Calculations on CrB-type ScSi (at 8 GPa) with r²SCAN yield a density of states within about 0.2 eV of the Fermi level of 0.461 states/eV per atom and a mean Fermi velocity of 4.763 10⁵ m/s.
Calculations on the cadmium selenide CdSe [R3m, no. 160] with r²SCAN yield a volume of 28.9 Å³ per atom. As measured, CdSe (P63mc) has a volume of 28.05 Å³/atom (diffraction).
Calculations on VPd3 [Pm-3m] (-1% biaxial strain in the (001) plane) with AM05 (remark: doubtful) yield a mean Fermi velocity of 2.120 10⁵ m/s.
Calculations on SnPt$_2$S$_4$Se$_2$ [P3m1, no. 156] (+0.75% biaxial strain in the (0001) plane) with r2SCANh yield a calculated band gap of 1.25 eV.
Calculations on HfNb$_3$C$_2$P$_2$ [P3m1, no. 156] with r²SCAN yield a density of 8.073 g/cm³, a mean distance to the nearest neighbour of 2.329 Å, a lattice constant a of 3.325 Å, a lattice constant c of 11.67 Å and a mean distance from the Hf site to its 3 nearest neighbours of 2.271 Å.
With MACE-MPA-0 (machine-learned potential), we obtain for TaFe$_4$Hg intermetallic [F$\bar{4}$3m, no. 216] a lowest optical phonon at the zone centre (negative if imaginary) of 120.8 cm⁻¹.
Calculations on the yttrium indium aluminum nitride YIn$_5$AlN$_7$ [R3m, no. 160] (+2% biaxial strain in the (0001) plane) with GGA-PBEsol yield a volume of 12.6 Å³ per atom.
With DD-r2SCANH, we obtain for InAs$_7$O$_{12}$ [P1, no. 1] a calculated band gap of 4.10 eV.
With r²SCAN, we obtain for the magnesium zirconium telluride MgZrTe$_2$ [P6$_3$/mmc, no. 194] (at 1 GPa) a volume of 25.0 Å³ per atom.
Calculations on La$_4$SnPTe$_2$ [P2/m, no. 10] with HSE06 yield a lowest optical phonon at the zone centre (negative if imaginary) of 64.32 cm⁻¹.
Calculations on Ag$_2$ZnSiS$_2$Te$_2$ [C2, no. 5] with PET-MAD-S 1.6 (machine-learned potential) (remark: without LO-TO splitting) yield a highest zone-center phonon of 469 cm⁻¹.
With MACE-MPA-0 (machine-learned potential), we obtain for 413 MAX phase Ti$_4$AlN$_3$ a volume of 11.3 Å³ per atom. As measured, Ti4AlN3 (P63/mmc) has a volume of 11.33 Å³/atom (diffraction).
Calculations on BaFeGeO6 [P312] with GGA-PBEsol yield a magnetic moment of 0.22 μB per atom.
With LDA, we obtain for the hafnium nitride Hf$_3$N$_4$ [Pnma, no. 62] (remark: doubtful: it includes the strain energy of another functional's geometry) a formation energy of -2.29 eV per atom.
With r²SCAN, we obtain for the lithium hafnium nitride LiHf$_2$N$_3$ [P$\bar{3}$m1, no. 164] an electron effective mass of 0.64 electron masses.
With r²SCAN, we obtain for the calcium iron cobalt carbide CaFeCoC$_2$ [I$\bar{4}$m2, no. 119] a formation energy of -0.07 eV per atom.
With HSE06+D3, we obtain for C$_2$N$_2$ [Pbca, no. 61] (+2% biaxial strain in the (001) plane, other dimensions held) a calculated band gap of 6.30 eV.
With HSE06, we obtain for LaP [Pm-3m] (remark: doubtful) a mean Fermi velocity of 5.001 10⁵ m/s.
With LDA, we obtain for C$_3$Se$_8$ [P$\bar{1}$, no. 2] a calculated band gap of 1.05 eV.
With r2SCAN-L, we obtain for the magnesium mercury zinc selenide Mg$_2$HgZn$_2$Se$_5$ [I$\bar{4}$m2, no. 119] (remark: doubtful: it includes the strain energy of another functional's geometry) a formation energy of -0.89 eV per atom.
With r²SCAN, we obtain for L10 FeNi [P4/mmm] (at 2 GPa) a volume of 11.0 Å³ per atom. Measurements on FeNi (P4/mmm) at ambient pressure find a volume of 11.49 Å³/atom (diffraction).
Calculations on CdZn$_4$Se$_3$Te$_2$ [Cm, no. 8] with GGA-PBEsol yield a formation energy of -0.52 eV per atom.
With SevenNet-0 (machine-learned potential), we obtain for PbGe4S3Te2 [I4mm] a formation energy of -0.20 eV per atom.
Calculations on C$_2$H$_{12}$Ga$_2$N$_2$ [P2$_1$/c, no. 14] (at 0.5 GPa) with r2SCAN+D4 yield a volume of 9.0 Å³ per atom.
With revTPSS, we obtain for Cd$_3$AsCl$_3$ [Pm, no. 6] (remark: doubtful: it includes the strain energy of another functional's geometry) a formation energy of -0.66 eV per atom.
Calculations on CuPt-ordered Ga$_2$PAs (at 1.5 GPa) with r²SCAN (remark: doubtful) yield an electron effective mass of 0.15 electron masses.
With rev-vdW-DF2, we obtain for TaCo$_2$ intermetallic [Fd$\bar{3}$m, no. 227] (on the lattice of PuCo2) a magnetic moment of 0.25 μB per atom.
With OFR2, we obtain for the hafnium tantalum selenide Hf$_2$TaSe$_6$ [R$\bar{3}$, no. 148] (+0.8% biaxial strain in the (0001) plane) a calculated band gap of 0.00 eV.
Calculations on CaGa$_2$Po$_4$ [I422, no. 97] with r²SCAN yield a density of states within about 0.2 eV of the Fermi level of 0.031 states/eV per atom.
Calculations on NbAg3 [P4/nmm] with r²SCAN yield a volume of 17.4 Å³ per atom.
Calculations on the tantalum niobium selenide Ta$_4$NbSe$_{10}$ [Cm, no. 8] with HSE06+D3(BJ) yield a calculated band gap of 0.00 eV.
With BEEF-vdW, we obtain for HfZr3Co4 [Pmmm] a density of states within about 0.2 eV of the Fermi level of 0.984 states/eV per atom, a spin polarisation near the Fermi level of 5.80 % and a largest spin moment on one atom of 0.955 μB.